As measured, Ge (Fd-3m) has a Knoop hardness of 7.65 GPa, a longitudinal speed of sound of 5.4 km/s (low frequency), a transverse speed of sound of 3.2 km/s (cubic) and a Debye temperature of 370 K (diamond structure, approximate value). rev-vdW-DF2 predicts that Ge has a Vickers hardness (empirical estimate) of 6.160 GPa, a longitudinal speed of sound in a polycrystal of 4.766 km/s, a transverse speed of sound in a polycrystal of 2.846 km/s and an elastic Debye temperature of 325.3 K.